DFT results

| crystal | space group | case | experiment | functional | remark | result |
|---|---|---|---|---|---|---|
| Au$_3$Ag$_4$In$_2$ | C2/m, No. 12 | - | - | PET-OMat-S (machine-learned potential) | - | formation energy -0.1 eV/atom |
| Nb$_2$TiMoC$_4$ | I-4m2, No. 119 | Hf atom occupying a Mo lattice site ($\mathrm{Hf_{Mo}}$), 1/4 substitution | - | PET-OMat-S (machine-learned potential) | - | substitution energy -2.4 eV |
| Na$_2$PdO$_3$ | C2/m, No. 12 | neutral Li at an interstitial site ($\mathrm{Li_{i}}$), 36 atoms per supercell, pure elements as reference | - | HSE06 hybrid DFT | doubtful: it includes the strain energy of another functional's geometry | formation energy -0.6 eV |
| Sr$_2$ScSbO$_6$ | C2/m, No. 12 | - | - | HISS+SOC | - | calculated widest gap near the Fermi level 6.934 eV; calculated gap between filled and empty levels 6.934 eV |
| BaMg$_2$Si$_2$ | I4/mmm, No. 139 | Li atom occupying a Mg lattice site ($\mathrm{Li_{Mg}}$), 1/10 substitution | - | HSE06 hybrid DFT | - | density of states within about 0.4 eV of the Fermi level 0.172 states/eV per atom |
| La$_3$AuGa$_2$ | P4/mmm, No. 123 | (110) facet, film thickness 5.3 Å | - | rMS-RPBEl | - | density of states within about 0.2 eV of the Fermi level 1.196 states/eV per atom |
| Ti2FePdSb2 | I-42d | - | - | DFT (PBEsol) | - | formation energy -0.6 eV/atom |
| RbO$_3$ | P2$_1$/c, No. 14 | (010) facet, film thickness 8.5 Å | - | r2SCAN meta-GGA | - | work function 4.2 eV |
| Zr$_4$P$_3$S | R-3m, No. 166 | - | - | DFT (PBEsol) | - | density of states within about 0.4 eV of the Fermi level 0.454 states/eV per atom |
| Co$_2$Ni | - | (001)-oriented film, slab thickness ca. 10 Å, Miller indices {100} in the underlying cubic lattice, Ru substitution at the outermost Co positions | - | HSE06 hybrid DFT | - | largest spin moment on one atom 2.181 μB |
| AuCu$_2$SiS$_4$ | I-42m, No. 121 | - | - | HSE06 hybrid DFT | - | density of states within about 0.2 eV of the Fermi level 0.491 states/eV per atom |
| Pd$_3$Se | Cmcm, No. 63 | N atom occupying a Se lattice site ($\mathrm{N_{Se}}$), 1/8 substitution | - | r²SCAN-L | doubtful: it includes the strain energy of another functional's geometry | substitution energy 2.5 eV |
| Mg$_2$CdZn$_5$O$_8$ | P3m1, No. 156 | neutral interstitial Zn ($\mathrm{Zn_{i}}$), supercell size: 48 atoms | - | HSE06 hybrid DFT | - | calculated widest gap near the Fermi level 1.427 eV; calculated gap between filled and empty levels 1.427 eV |
| Hf$_4$NbMoC$_4$N$_2$ | C2, No. 5 | - | - | DFT (PBEsol) | - | formation energy -0.9 eV/atom |
| Hf$_2$PtAu | - | (001)-oriented film, thickness ≈ 13 Å, indices referred to the ordered cell, Zr substituted for the outermost Hf | - | v2-sregTM | - | density of states within about 0.2 eV of the Fermi level 0.722 states/eV per atom |
| ZrSc2Sn | P4/mmm | - | - | rMS-RPBEl | - | calculated band gap 0.0 eV |
| Ga$_5$AlP$_5$As | P3m1, No. 156 | neutral Ga monovacancy ($\mathrm{V_{Ga}}$) (site 1 of 5), 48 atoms per supercell, pure elements as reference | - | HSE06 hybrid DFT | doubtful: it includes the strain energy of another functional's geometry | formation energy 5.0 eV |
| Pd$_5$Au$_7$ | - | (100)-oriented film, film thickness ca. 13 Å, Miller–Bravais indices {10-12} in the hexagonal parent, Ni substitution at the outermost Au positions | - | HSE06 hybrid DFT | - | calculated band gap 0.0 eV |
| BaY$_2$NiO$_5$ | Immm, No. 71 | (100) facet, film thickness 5.6 Å | - | DFT (PBEsol) | not the ground state | ionization energy 3.2 eV |
| La$_2$CoMnO$_6$ | P2$_1$/c, No. 14 | - | saturation moment per atom = 0.568 μB (powder, 5 K, vibrating-sample magnetometry at 5 T) | SOGGA | - | net magnetic moment 0.6 μB/atom |
| Ba$_3$Ti$_2$S$_7$ | I4/mmm, No. 139 | neutral Ti monovacancy ($\mathrm{V_{Ti}}$), 24 atoms per supercell, pure elements as reference | - | PET-MAD-S 1.6 (machine-learned potential) | doubtful: the cell's symmetry or starting geometry may have kept it from a lower structure | formation energy 8.1 eV |
| SnSi$_6$C$_2$Ge$_5$ | P1, No. 1 | neutral C monovacancy ($\mathrm{V_{C}}$) (next to 3 Si and 1 Sn), supercell size: 28 atoms | - | HSE06 hybrid DFT | - | density of states within about 0.4 eV of the Fermi level 0.151 states/eV per atom |
| Sc$_4$InBiN$_2$ | P-6m2, No. 187 | (11-20) facet, film thickness 6.6 Å | - | DFT-LDA | doubtful: it includes the strain energy of another functional's geometry | surface energy 1.5 J/m2 |
| WMo$_3$Ru$_{12}$ | P-6m2, No. 187 | - | - | r2SCAN meta-GGA | - | density of states within about 0.4 eV of the Fermi level 0.969 states/eV per atom |
| GeSiO4 | Pmmm | - | - | AM05 | - | calculated band gap 3.0 eV |
| gamma-Nb$_4$N$_3$ | I4/mmm, No. 139 | Cr atom occupying a Nb lattice site ($\mathrm{Cr_{Nb}}$) (5-fold site), 1/20 substitution | - | PET-OMat-S (machine-learned potential) | - | substitution energy 1.1 eV |
| CaCu5-type YFe$_5$ | - | - | a = 4.87, c = 4.06 Å (diffraction) | r2SCAN meta-GGA | - | lattice constant a 5.135 Å; lattice constant c 3.928 Å |
| Ta$_4$SnC$_2$As | P-6m2, No. 187 | (11-20) facet, film thickness 8.1 Å | - | rev-vdW-DF2 | - | work function 4.4 eV |
| Sc$_3$InO$_2$ | Pmmn, No. 59 | - | - | r2SCAN meta-GGA | - | density of states within about 0.4 eV of the Fermi level 0.337 states/eV per atom |
| scheelite-type RbO$_4$I | - | (001) facet, film thickness 12.9 Å | - | r2SCAN meta-GGA | - | surface energy 0.2 J/m2 |
| TiTaW2Co12 | Amm2 | Hf substituting for W (site 1 of 2), 1 in 4 | - | r²SCAN+SOC | - | density of states within about 0.4 eV of the Fermi level 0.816 states/eV per atom |
| Y$_8$Cu$_3$Au$_3$Zn$_2$ | I4/mmm, No. 139 | - | - | r2SCAN meta-GGA | - | density of states within about 0.4 eV of the Fermi level 0.610 states/eV per atom; energy of mixing from Y4Au3Zn and Y4Cu3Zn in the P4/mmm structure -0.675 meV/atom |